YZn2Al2 (I4/mmm), neutral Ne interstitial, 25-atom cell, from the pure elements / hybrid DFT (HSE06) (remark: doubtful: it includes the strain energy of another functional's geometry) / formation energy: 4.33 eV
monoclinic ordered HfSe$_{0.5}$Te$_{1.5}$ (No. 6) / HISS (remark: doubtful) / calculated band gap: 0.36 eV
Ag2CdZn3Ga2S8 (P1), Ge substituting for Ga (site 2 of 2), 1 in 4 / optPBE-vdW / total spin moment m$_s$ of the cell: 0.922 μB / largest single-site spin moment (m$_{max}$): 0.168 μB
monoclinic Ni$_3$Pd$_4$Co$_5$ (No. 8), neutral antisite Co on the Pd sublattice (Co$_\text{Pd}$) (next to 4 Co, 2 Ni and 6 Pd), cell size N$_{atoms}$ = 36 / DFT (PBEsol) / mean outward relaxation of the nearest neighbours around the defect: -0.047 angstrom / maximum host-atom displacement: 0.130 angstrom
tetragonal ordered Sc$_3$In$_{0.5}$Ga$_{0.5}$ (No. 123), Si substitutional on Ga (Si$_\text{Ga}$), 1 of 4 replaced / r2SCAN+SOC / density of states within about 0.4 eV of the Fermi energy: 1.321 states/eV per atom
scheelite-type lutetium vanadate (No. 88), Sr substitutional on Lu (Sr$_\text{Lu}$), 1 of 4 replaced / DD-r2SCANH / calculated widest band gap in the vicinity of the Fermi level: 3.496 eV / calculated gap between the highest occupied and lowest unoccupied levels: 0.864 eV / total spin moment m$_s$ of the cell: 1 μB / largest single-site spin moment (m$_{max}$): 0.342 μB; vs observed: undoped LuVO4 (I41/amd): band gap 3.76 eV (optical absorption)
TaCoSi (Pnma), Ge substituting for Si, 1 in 8 / MS-PBEl (remark: doubtful: it includes the strain energy of another functional's geometry) / ΔE$_{sub}$: 0.63 eV
TaCuZn2 (P4mm), (110) surface, 4.0 Å film / r2SCAN+D3(BJ) / calculated band gap: 0.00 eV
Co4Ag4CuRu3 (Cm) / DFT (PBEsol) / density of states within about 0.4 eV of the Fermi energy: 1.132 states/eV per atom / spin polarization P close to the Fermi level: -32.08 % / largest single-site spin moment (m$_{max}$): 1.876 μB
Fe2Co3Pd3 (P3m1), (11-20) surface, 5.3 Å film / hybrid DFT (HSE06) / magnetization M: 1.69 Bohr magnetons per atom
monoclinic Sn$_4$AgMgBa$_4$ (No. 8) / DFT (r2SCAN) (remark: doubtful: the cells may differ in a second way, such as a distortion that only some of them made, so their differences needn't come from the stated change) / E$_{mix}$ (ref. Ba$_2$AgSn$_2$ and Ba$_2$MgSn$_2$, both C2/m): 7.716 meV atom⁻¹
monoclinic NbTaGa$_2$O$_8$ (No. 3) / DFT (PBEsol) / E$_{mix}$ (ref. GaTaO$_4$ and GaNbO$_4$, both P2/c): -0.140 meV atom⁻¹
rhombohedral SnAuMg$_4$ (No. 166), Mn substitutional on Mg (Mn$_\text{Mg}$) (10-fold site), 1 of 16 replaced / hybrid DFT (HSE06) / ΔE$_{sub}$: 0.47 eV
monoclinic CoAsO$_4$ (No. 12) / HSE06+D3 / calculated smallest direct gap: 4.543 eV
CrCl3, sheet / hybrid DFT (HSE06) / electron affinity χ: 4.42 eV
(010)-oriented orthorhombic ordered WGe$_{0.5}$Si$_{1.5}$ surface (No. 71), 4.0-Å-thick slab / DFT (r2SCAN) / surface energy: 2.26 J m-2
hexagonal Al$_3$AuPt$_2$Zr$_3$ (No. 189) / r2SCAN+SOC / cell volume per atom: 18.0 Å³/atom
tetragonal Ir$_5$Ge$_7$ (No. 107), Ru substitutional on Ir (Ru$_\text{Ir}$) (5-fold site), 1 of 15 replaced / r2SCAN-L (remark: doubtful: it includes the strain energy of another functional's geometry) / ΔE$_{sub}$: 0.33 eV
orthorhombic discandium trisulfide (No. 70) / r2SCAN+rVV10 / cell volume per atom: 21.0 Å³/atom
tetragonal Pd$_3$NbMg$_2$ (No. 123) / PET-MAD-S 1.6 (machine-learned potential) / K$_0$: 110 GPa
Sr2Au6AgZn (C2/m), neutral Au vacancy (site 2 of 2), 30-atom cell, from the pure elements / DFT (PBEsol) / formation energy: 0.98 eV
Sc2In2GaN5 (C2/m) / HISS / calculated smallest direct gap: 3.318 eV
SnGe2Si4 (P1) / hybrid DFT (HSE06) / density of states within about 0.4 eV of the Fermi energy: 0.045 states/eV per atom
hexagonal Pb$_3$Zr$_5$Te (No. 193), neutral Zr monovacancy (V$_\text{Zr}$) (7-fold site), 36-atom supercell, elemental reference states / rev-vdW-DF2 (remark: doubtful: it includes the strain energy of another functional's geometry) / formation energy: 1.00 eV
(010)-oriented orthorhombic silver gallium disulfide surface (No. 33), 11.9-Å-thick slab / GAM / E$_{vac}$ − E$_{VBM}$: 6.05 eV
tetragonal AlPt$_9$Ta$_2$ (No. 123), neutral Ta monovacancy (V$_\text{Ta}$), 24-atom supercell, elemental reference states / PET-OMAD-S (machine-learned potential) / formation energy: 2.18 eV
rhombohedral Mo$_5$Ta$_3$ (No. 160), neutral antisite Ta on the Mo sublattice (Ta$_\text{Mo}$) (site 1 of 5), cell size N$_{atoms}$ = 32 / SG4 / density of states within about 0.4 eV of the Fermi energy: 0.587 states/eV per atom
trigonal CuAgCo$_2$ (No. 156), Mg substitutional on Cu (Mg$_\text{Cu}$) (next to 3 Ag and 9 Cu), with 11.1% magnesium / DFT (r2SCAN) / density of states within about 0.4 eV of the Fermi energy: 0.633 states/eV per atom / spin polarization P close to the Fermi level: -58.04 % / total spin moment m$_s$ of the cell: 32.94 μB / largest single-site spin moment (m$_{max}$): 2.029 μB
ScInO3 (R3), Sn substituting for In (site 1 of 2), 1 in 8 / hybrid DFT (HSE06) / ΔE$_{sub}$: 1.89 eV
monoclinic SnMg$_4$Te$_2$Se$_3$ (No. 8) / PET-OMat-S (machine-learned potential) / cell volume per atom: 31.3 Å³/atom
(010)-oriented orthorhombic RuTi$_3$ surface (No. 63), 4.4-Å-thick slab / hybrid DFT (HSE06) / calculated band gap: 0.00 eV
(11$\bar{2}$0)-oriented trigonal Y$_2$SrS$_3$ surface (No. 164), 7.9-Å-thick slab / MS-B86bl / electron work function: 2.04 eV